DFT results

cubic AsTe in Fm$\bar{3}$m, No. 225 / the relaxation of a second structure type (r2SCAN) / DFT energy gap shift ΔE$_g$ on adopting the sphalerite (B3) structure: 0.00 eV / volume change on transformation to the zinc-blende structure: 39.5 %
spinel cobalt rhodium oxide / r2SCAN+U / maximum local magnetic moment: 2.48 μB / magnetisation μ$_{0M}$: 0.00 T / energy by which FM order is favored over the best competing order: -6 meV per magnetic atom; vs experimental value: ordered moment = 3.11 μB (for Co, at 4 K, by neutron diffraction, on a powder)
rhombohedral Li$_3$Sc$_5$Se$_8$ in R$\bar{3}$m, No. 166, (01$\bar{1}$2) surface plane / r2SCAN+rVV10 / surface formation energy: 0.61 J/m2
monoclinic AuGaI$_4$ in P2/c, No. 13 / HSE / calculated lowest direct bandgap: 2.59 eV
rhombohedral ScFeCo$_2$ in R$\bar{3}$m, No. 166 / r²SCAN / maximum local magnetic moment: 2.80 μB / magnetisation μ$_{0M}$: 1.04 T / absolute spin polarisation at the Fermi level: 55 % / energy by which FM order is favored over the best competing order: 143 meV per magnetic atom
hexagonal Ta$_6$Ga$_5$ in P6$_3$/mmc, No. 194 / r²SCAN / total magnetic moment per atom: 0.00 μB/atom
C6H3N2SBr in P-1 / r2SCAN+rVV10 / atomic volume: 12.6 Å³/atom; vs experimental value: volume = 13.04 Å³/atom (293 K, diffraction)
orthorhombic Sc$_4$IrAl$_3$ in Pmmm, No. 47, (001) surface plane / r²SCAN / surface formation energy: 1.46 J/m2
chalcopyrite CuBS$_2$ / the RPA on formation and cohesion (on r2SCAN's orbitals) / atomisation energy per atom within the random phase approximation (RPA): 4.07 eV atom⁻¹ / RPA-calculated E$_{form}$: -0.49 eV atom⁻¹
BiInO4 in P2/c / r2SCAN+rVV10 / ρ$_{calc}$: 8.28 g/cm^3 / energy relative to competing phases: 21 meV/atom / cohesive energy of the solid: 4.10 eV atom⁻¹
monoclinic CuAlTeS in Cc, No. 9 / r²SCAN / atomic volume: 22.5 Å³/atom
petedunnite (CaZnSi$_2$O$_6$) / r²SCAN / atomic volume: 11.1 Å³/atom; vs experimental value: volume = 11.18 Å³/atom (diffraction)
S in R-3 / diffusion Monte Carlo on cohesion (with LDA's fixed nodes) / atomisation energy per atom calculated with diffusion QMC: 2.80 eV atom⁻¹; vs experimental value: S (Fddd): cohesive energy = 279 kJ/mol (atomization enthalpy at 298 K)
hexagonal YCo$_4$B in P6/mmm, No. 191 / GGA-PBEsol / atomic volume: 11.8 Å³/atom; vs experimental value: volume = 12.54 Å³/atom (diffraction)
orthorhombic HfTaNb$_{14}$ in Cmmm, No. 65 / r²SCAN / total magnetic moment per atom: 0.00 μB/atom
Rb2TeSe4 in C2/m / r2SCAN+rVV10 / atomic volume: 32.0 Å³/atom